DFT results

HISS predicts that orthorhombic ordered Sr2Ag3Al0.5Ga0.5 (space group No. 42) has a density of states within about 0.4 eV of the Fermi level of 0.477 states/eV per atom. DFT (LDA) predicts that rock-salt gallium telluride (space group No. 225) (+1.5% uniaxial deformation along [001]) has a density of states within about 0.2 eV of the Fermi level of 0.387 states/eV per atom, a mean Fermi velocity of 11.65 10⁵ m/s, an energy relative to the unstrained cell of 1.036 meV/atom and a uniaxial stress, positive in tension of 1.145 GPa. HSEsol gives Nb5Ni2 (space group I4/mmm) a theoretical band gap of 0.00 eV. DFT-r2SCAN gives orthorhombic NiTiSi (space group No. 62) (+1% uniaxial deformation along [100]) a lattice constant a of 6.193 Å, a lattice constant b of 3.629 Å, a lattice constant c of 6.960 Å, a density of 5.717 g/cm³, a mean distance to the nearest neighbour of 2.385 Å and a shortest distance from Si to its first shell of neighbours of 2.288 Å. Measurements on NiTiSi (Pnma) find a = 6.139 Å (powder, Guinier X-ray diffraction, on the paper's own axes). DFT-r2SCAN predicts that cubic NiV3N (space group No. 221) (remark: doubtful: a missing or small moment may come from starting with too little spin, or none) has an energy of formation of -0.59 eV per atom. PET-OMat-S (machine-learned potential) gives orthorhombic BiIn5Se4 (space group No. 71) a bulk modulus of 42 GPa. GW (G0W0 from r2SCAN) predicts that rhombohedral ordered Mg0.5Cd0.5CN2 (space group No. 166) (at the lattice parameters of MgZnC2N4) has a theoretical band gap of 5.11 eV. DFT-HSE06 predicts that Sc2Rh4GaAl (space group P4/mmm) has a lowest optical phonon at the zone centre (negative if imaginary) of 141.9 cm⁻¹. DFT-PBEsol predicts that monoclinic Al2GaIn3Sb5P (space group No. 8) (at the lattice parameters of In3GaAl2As5P) (remark: doubtful: this method may have relaxed the cell to another structure than the given one) has a theoretical smallest direct gap of 0.541 eV. DFT-HSE06 predicts that monoclinic Co8AgNiPt2 (space group No. 10) (-2% uniaxial deformation along [010]) has a theoretical band gap of 0.00 eV. DFT-PBEsol gives tetragonal AuZrMg2 (space group No. 139) a theoretical band gap of 0.00 eV. DFT-HSE06 gives cubic VInSrBaO6 (space group No. 216) a theoretical band gap of 3.14 eV. DFT-PBEsol predicts that monoclinic ordered Al0.25In0.125Ga0.625As0.875Sb0.125 (space group No. 6) (+1% uniaxial deformation along [001]) has an energy relative to the unstrained cell of 0.800 meV/atom and a uniaxial stress, positive in tension of 1.094 GPa. DFT-PBEsol gives orthorhombic Zr3GeN (space group No. 63) a volume of 16.5 Å³ per atom. DFT-PBEsol gives trigonal Sn2Li2YCa (space group No. 164) a lowest optical phonon at the zone centre (negative if imaginary) of 90.01 cm⁻¹. LDA (VWN) gives cubic terbium monotelluride (space group No. 225) (+2% (110) biaxial strain) a net moment of 2.78 μB per atom. DFT-HSE06 gives trigonal Sr3Ga3Ge2TaO14 (space group No. 150) a volume of 13.7 Å³ per atom. DFT-HSE06 gives half-Heusler TiPtGe (space group F-43m) a theoretical band gap of 1.64 eV. PET-MAD-S 1.6 (machine-learned potential) predicts that tetragonal PbPt6Ta (space group No. 123) (remark: without LO-TO splitting) has a top optical phonon of 165 cm⁻¹. r2SCAN+rVV10 gives Sb2STe2 (space group P2/m) an onset of strong absorption (10 per μm) of 0.936 eV, a reflectance at 589 nm of 61.98 %, a refractive index at 589 nm of 5.143, an extinction coefficient at 589 nm of 4.047, a refractive index at 193 nm of 0.990 and an extinction coefficient at 193 nm of 1.532. DFT-PBEsol predicts that hexagonal GaNi2La (space group No. 194) has a volume of 17.7 Å³ per atom. DFT-r2SCAN gives trigonal IrLiRbCl6 (space group No. 163) an energy of formation of -1.30 eV per atom. DFT-HSE06 gives TaNbAl6 (space group P4/mmm) a density of states within about 0.4 eV of the Fermi level of 0.116 states/eV per atom. DFT-HSE06 predicts that tetragonal ordered Mg0.25Cd0.25Zn0.5O (space group No. 121) has a theoretical band gap of 2.47 eV.